| Compound | Space group | Theory | Volume [Å³/atom] | experiment |
|---|---|---|---|---|
| tetragonal KMoO(PO4)Cl | #129 | r2SCAN+U | 17.0 | - |
| cubic Zr3NbAs4 | #221 | DFT-r2SCAN | 20.0 | - |
| orthorhombic Zn2PN3 | #36 | DFT-r2SCAN | 10.4 | - |
| Li3ScO3 | P1 | r2SCAN+rVV10 | 9.3 | - |
| orthorhombic copper(I) oxide | #39 | r2SCAN+U | 13.3 | Cu2O (Pn-3m): volume = 12.97 Å³/atom (diffraction) |
| TeSe2 | Pbca | r2SCAN+rVV10 | 31.1 | - |
| cubic Ta3Mo | #225 | DFT-r2SCAN | 17.3 | - |
| Zr2SnGe2Te | Cmcm | DFT-r2SCAN | 21.5 | - |